Task: estimate the B3LYP result for β-silver(I) iodide (geometry optimized at the r²SCAN+rVV10 level).
Answer: calculated smallest valence-to-conduction band separation at the same k-point 2.78 eV
In experiments on AgI (P63mc), the band gap is 2.8 eV.

Task: estimate the PET-OMat, harmonic, on a structure that the potential relaxed and DFT didn't result for inverse spinel magnesium ferrite (space group Imma, #74) (remark: without LO-TO splitting).
Answer: maximum zone-center phonon frequency (no LO-TO splitting) 681 cm^-1

Q: What does r2SCAN give for FeAl (space group Pm-3m)?
A: The spin magnetic moment μ_S on the iron atom is 2.30 Bohr magnetons.
As measured, FeAl (Pm-3m) has an ordered moment of 0 μB (for Fe).

Task: estimate the B3LYP result for ZnTe (zinc telluride) (space group F-43m, #216) (remark: of the electrons alone, at long wavelengths).
Answer: optical index n 2.76 and Δn 0.000
Measurements on it find a refractive index of 2.99 (cubic, at 633 nm).

Q: What does LAK give for Cu3N (space group Pm-3m)?
A: The enthalpy of formation is 0.18 eV per atom.
Experiment gives Cu3N (Pm-3m) a formation enthalpy of 74.4 kJ/mol, or 0.193 eV/atom (D0_9, 298.15 K).

Task: estimate the HSE06+D3 result for Mg2EuSb2 (space group P-3m1, #164) (remark: in its own antiferromagnetic order).
Answer: net spin moment 0.00 Bohr magnetons per atom
In experiments on it, the saturation moment per atom is 1.4 μB (trigonal CaAl2Si2-type, single crystal, in a saturating field, 1.8 K, isothermal magnetization up to 5.5 T).

Task: estimate the r2SCAN result for Sc5Sn3 (space group P63/mcm).
Answer: volume per atom 23.4 A^3/atom
Experiment gives it a volume of 22.85 Å³/atom (diffraction).

Q: What does MS2 give for α-cesium chloride (space group Pm-3m, #221)?
A: The B_0 is 17 GPa.
As measured, it has a bulk modulus of 18.2 GPa (295 K, average of room-temperature measurements in Landolt-Börnstein).

Task: estimate the r2SCAN result for MoPt2-type Pt2V.
Answer: volume per atom 14.6 A^3/atom
In the lab, it shows a volume of 14.39 Å³/atom (diffraction).

Q: What does PBEsol give for CrPdO2 (space group R-3m, #166)?
A: The volume per atom is 10.8 A^3/atom.

Task: estimate the evGW0 result for defect stannite In2HgTe4 (geometry optimized at the r²SCAN+rVV10 level).
Answer: calculated smallest valence-to-conduction band separation at the same k-point 1.41 eV
Measurements on In2HgTe4 (I-42m) find a band gap of 0.9 eV (defect stannite, single crystal, 300 K, direct, E perpendicular to c, electroreflectance).

Task: estimate the r²SCAN0 result for BiBa6B3S12 (space group P2_1/c, #14) (geometry optimized at the r²SCAN+rVV10 level).
Answer: calculated smallest valence-to-conduction band separation at the same k-point 4.38 eV